Calculated properties

PBE gives a (100) slab of tetragonal PbSbO$_{2}$Br (space group I4mm) (7.9-Å-thick slab) a surface energy of 0.27 J/m2. PET-OMat-S+D3(BJ) (machine-learned potential) predicts that the point defect Hg$_\text{Al}$ (site 3 of 6) in monoclinic gallium aluminum phosphide (GaAl$_{6}$P$_{7}$) (space group Cm) (1-in-18 replacement) has a substitution energy of 2.11 eV. LDA (VWN) predicts that Pb3CSe (space group P3m1) has a calculated band gap of 0.00 eV. PBE gives the point defect Pb$_\text{Ti}$ (site 1 of 2) in monoclinic zirconium titanium nitride (Zr$_{2}$Ti$_{3}$N$_{5}$) (space group C2/m) (1-in-9 replacement) a density of states within about 0.4 eV of the Fermi level of 0.391 states/eV per atom. HSE06 predicts that the point defect Si$_\text{Ga}$ in monoclinic GaAl$_{3}$P$_{2}$As$_{2}$ (space group Pm) (1-in-4 replacement) has a calculated widest gap near the Fermi level of 1.722 eV and a calculated gap between filled and empty levels of 0.000 eV. PBE gives the point defect C$_\text{N}$ (next to 6 Hf) in rhombohedral hafnium titanium nitride (Hf$_{2}$Ti$_{3}$N$_{5}$) (space group R$\bar{3}$m) (x_C = 20%) (remark: doubtful) a lattice constant c of 37.80 Å. EAM (force field) predicts that tetragonal Co-Ni-Cu compound Co$_{2}$NiCu (space group I4/mmm) has a lowest optical phonon at the zone centre (negative if imaginary) of 199.1 cm⁻¹. HSE06@PBE gives orthorhombic tungsten molybdenum sulfide (WMoS$_{4}$) (space group Pmmn) a calculated smallest direct gap of 1.956 eV. In experiments on Mo0.5W0.5S2 (alloy, 2H, P63/mmc), the smallest direct gap is 1.94 eV (80 K, reflectance spectroscopy). rSCAN predicts that the point defect S$_\text{F}$ (site 4 of 4) in orthorhombic gallium aluminum fluoride (GaAl$_{2}$F$_{9}$) (space group Cmmm) (1-in-18 replacement) has a net spin moment of the cell of 1 μB and a largest spin moment on one atom of 0.566 μB. LDA predicts that orthorhombic tungsten hafnium selenide (WHf$_{3}$Se$_{8}$) (space group Pmm2) has a density of states within about 0.4 eV of the Fermi level of 0.452 states/eV per atom. PET-OMAD-S (machine-learned potential) gives tetragonal strontium magnesium selenide (SrMgSe$_{2}$) (space group P4/mmm) a formation energy of -1.53 eV/atom. PBE gives a (010) slab of monoclinic magnesium cadmium mercury telluride (Mg$_{2}$CdHgTe$_{4}$) (space group Cm) (9.3-Å-thick slab) a calculated smallest direct gap of 1.578 eV.